Calculated properties

We ran DFT-PBEsol on B20 MnSi ((001) in-plane biaxial strain of +0.5%) and found that its ρ is 6.126 g cm⁻³, its mean nearest-neighbor separation is 2.264 Å, its smallest first-neighbour distance of silicon is 2.264 Å, its maximum first-shell bond length around silicon is 2.777 Å and its strain perpendicular to the (001) plane is -0.262 %. As measured, unstrained MnSi (cubic, P213) has a density of 5.98 g/cm³.
We ran PET-OMat-S (machine-learned potential) on Si₈GeCSn₆ in Cm and found that its volume per atom is 24.3 Å³/atom.
When In3GaAl2N6 in Cm is calculated with revPBE, the hole effective mass (harmonic mean over directions) is 0.359 mₑ.
When ordered NiSi₀.₂₅Ge₀.₇₅ in Pm ((100) in-plane biaxial strain of -1.6%) is calculated with DFT (r2SCAN), the computed band gap is 0.00 eV.
When HgIr₄Mn₂Ge in R3̄m is calculated with DFT (r2SCAN), the DOS within ~0.2 eV of EF is 0.495 states/eV per atom, the spin polarization near the Fermi level is 71.88 % and the max. atomic spin moment ms is 3.738 μ_B.
When Ga₃PAs₂ in P3m1 is calculated with PBE+D3(BJ), the E_form is -0.32 eV atom⁻¹.
When In3AsSb2 in Imm2 (at 4 GPa) is calculated with DFT-PBEsol, the lowest q = 0 optical phonon frequency ν_opt (minus sign if imaginary) is 34.27 cm⁻¹.
We ran DFT (LDA) on NiPdPt₂Fe₂ in Cm (uniaxial strain ε = +2.4% along [100]) and found that its net magnetization is 1.19 μB/atom.
When RhIr2NbO8 in Imm2 is calculated with WC, the DOS within ~0.4 eV of EF is 0.346 states/eV per atom.
We ran DFT-PBEsol on ScLuSi₂O₇ in C2 (at 2 GPa) and found that its volume per atom is 11.9 Å³/atom.
When PbCo in Pm3̄m is calculated with PET-OMat-S (machine-learned potential), the E_form is 0.57 eV atom⁻¹.
We ran LAK on YAlN2 in P3m1 and found that its volume per atom is 14.5 Å³/atom.
We ran DFT-PBEsol on ordered Cd₀.₅Zn₀.₅S in P6̄m2 (initial space group Amm2) and found that its computed band gap is 0.53 eV.
When GaIn₂N₂As in Imm2 is calculated with DFT-PBEsol, the bulk modulus B0 is 107 GPa.
When GeSnPCl in R3m is calculated with DFT-PBEsol (remark: without LO-TO splitting), the top zone-centre optical mode is 233 cm⁻¹.
We ran DFT-PBEsol on AlMo₃C₂ in P6₃/mmc ((0001) in-plane biaxial strain of +2.4%) and found that its DOS within ~0.4 eV of EF is 0.718 states/eV per atom, its total energy per atom referenced to zero strain is 16.59 meV/atom and its direction-averaged in-plane stress σip (positive for tension) is 8.488 GPa.
We ran DFT-PBEsol on ZnK₄P₂ in R3̄m (remark: without LO-TO splitting) and found that its top zone-centre optical mode is 414 cm⁻¹. Experimentally, it has a highest zone-centre phonon of 415 cm⁻¹ (powder, far-infrared absorption).
When HfTiSi2 in P21/m is calculated with DFT (LDA), the DOS within ~0.2 eV of EF is 0.269 states/eV per atom.
When CaF2 in Fm-3m is calculated with DFT-PBE, the volume per atom is 14.0 Å³/atom. Measurements on CaF2 (Fm-3m) find a volume of 13.50 Å³/atom (100 K, diffraction).
We ran rSCAN on Zr₂PbBaO₆ in P4/mmm (uniaxial strain ε = +1.5% along [110]) and found that its computed direct band gap is 3.942 eV.
We ran vdW-DF2 on fluorite-type CoSi₂ and found that its volume per atom is 13.8 Å³/atom. In experiments on CoSi2 (Fm-3m), the volume is 12.87 Å³/atom (diffraction).
We ran DFT (LDA) on SbB₂N₃ in P6̄m2 and found that its computed band gap is 0.16 eV.
When GaYO3 in R-3c (on the lattice of GaInO3) is calculated with DFT-PBE, the effective mass of electrons is 0.50 mₑ.
We ran rev-vdW-DF2 on Ge₄SSeTe₂ in Pm (at 1.5 GPa) (remark: doubtful) and found that its cell length a is 4.430 Å, its c-axis lattice parameter is 10.98 Å and its maximum first-shell bond length around tellurium is 2.791 Å.